Computed values

Formula; Symmetry; System; Theory; Remark; Result; measured
tetragonal MnCs2Cl5Br; I4mm, No. 107; magnetic configuration: parallel; HSE12s; -; maximum local spin moment 3.554 μB; -
HoSb2O4I; P4/mmm; -; r²SCAN; -; conduction-band effective mass 0.21 m_e; -
stannite-type copper zinc germanium sulfide; -; under uniaxial strain of +1% in the [001] direction; r²SCAN; -; "median of the optical transition energies 5.103 eV; E_strain 0.227 meV atom⁻¹; uniaxial normal stress (compression negative) 0.637 GPa"; -
monoclinic Y6SiC2I6; C2/m, No. 12; -; SevenNet-l3i5+D3(BJ) (machine-learned potential); -; volume 28 Å³ per atom; -
rhombohedral Sb3AsN12; R3m, No. 160; -; rev-vdW-DF2; -; volume 16 Å³ per atom; -
ScSiO; R-3m; -; GGA-PBEsol; without LO-TO splitting; top zone-centre optical mode 479 1/cm; -
tetragonal AlWNb2; P4/mmm, No. 123; -; r²SCAN; -; Θ_D (elastic) 372.8 K; -
tetragonal AuMo2; I4/mmm, No. 139; -; PET-OMat-S (machine-learned potential); -; formation energy per atom 0.2 eV/atom; -
InGaWO6; P-31c; -; r²SCAN; -; formation energy per atom -2.1 eV/atom; -
C14H4S12; P-1; -; rVV10; doubtful; hole conductivity effective mass (directional harmonic mean) 1.409 m_e; -
trigonal Pt2V2Se5Te3; P3m1, No. 156; -; HSE12; -; net spin moment 0.2 Bohr magnetons per atom; -
tetragonal InCoFe; I4mm, No. 107; -; LDA; -; lowest ω_opt(Γ) (< 0 if imaginary) 159.8 1/cm; -
C16H10ZnN4S4; C2; -; LDA; doubtful: it includes the strain energy of another functional's geometry; formation energy per atom 0.0 eV/atom; -
GeSiC2; R3m; -; r²SCAN+rVV10; -; "lattice constant a 3.148 Å; lattice parameter c 16.15 Å; ρ 4.481 g/cm3; mean nearest-neighbor separation 1.772 Å"; -
tetragonal La2As4O8BrCl; I4/mmm, No. 139; -; GGA-PBEsol; doubtful: the gap is so narrow that the bands may be inverted; conduction-band effective mass 0.18 m_e; -
In3AuO6; P-1; at 2 GPa; GLLB-SC; -; conduction-band effective mass 0.27 m_e; -
monoclinic Y4GeSe3; P2/c, No. 13; -; GGA-PBEsol; -; DOS within ~0.4 eV of E_F 0.341 states/eV per atom; -
monoclinic Gd6GeTe3Se2; C2/m, No. 12; -; GGA-PBEsol; not the ground state; volume 27 Å³ per atom; -
La3FeAl2O9; Cmmm; -0.8% uniaxial strain along [010]; GGA-PBEsol; doubtful; volume 11 Å³ per atom; -
Cu2Ga2S3Te; C2; -; r²SCAN; -; formation energy per atom -0.6 eV/atom; -
TiAl3-type Pd3Ta; -; +1% biaxial strain parallel to (110); LDA (VWN); -; "DOS within ~0.2 eV of E_F 0.372 states/eV per atom; avg. Fermi velocity v_F 5.158 10⁵ m/s"; -
rhombohedral SnSb6Te10; R-3m, No. 166; -; r²SCAN+D3(BJ)-ATM; -; formation energy per atom -0.1 eV/atom; -
monoclinic RuNbTa2Zr2; C2/m, No. 12; -; GGA-PBEsol; -; volume 19 Å³ per atom; -
beta-lead(II) oxide; -; -; HSE; -; "lowest photon energy hν with α ≥ 10 μm⁻¹ 3.501 eV; reflectance R at λ = 589 nm 19.69 %; refractive index at 589 nm 2.595; optical extinction coefficient at a wavelength of 589 nm 0.000; refractive index at 193 nm 1.882; optical extinction coefficient at a wavelength of 193 nm 1.552"; refractive index = 2.61 (mineral optics)
Zr2MnIr2ZnAl2; Fmm2; -; r²SCAN; -; DOS within ~0.4 eV of E_F 0.399 states/eV per atom; -
tetragonal Ga2ZnMgSc4; P4/mmm, No. 123; -; SevenNet-0 (machine-learned potential); -; lowest ω_opt(Γ) (< 0 if imaginary) 52.80 1/cm; -
CaAu5Ge2; Immm; -; MACE-MPA-0 (machine-learned potential); -; volume 21 Å³ per atom; -
rhombohedral Al3Tl2In2Sb7; R3m, No. 160; -; GGA-PBEsol; -; formation energy per atom 0.0 eV/atom; -
monoclinic HfLi2K2Te4; C2/m, No. 12; -; HISS; -; compression modulus 26 GPa; -
tetragonal IrNi5; P4/mmm, No. 123; -; MACE-MPA-0 (machine-learned potential); -; formation energy per atom 0.0 eV/atom; -
Ta7Cu6; R-3m; +0.5% biaxial strain in the (0001) plane; ADP (force field); -; volume 16 Å³ per atom; -
tetragonal Mn2GeSn; P4/mmm, No. 123; at the lattice parameters of Mn2GeAl; GGA-PBEsol; -; orbital moment m_orb of the most strongly magnetic element 0.018 μB; -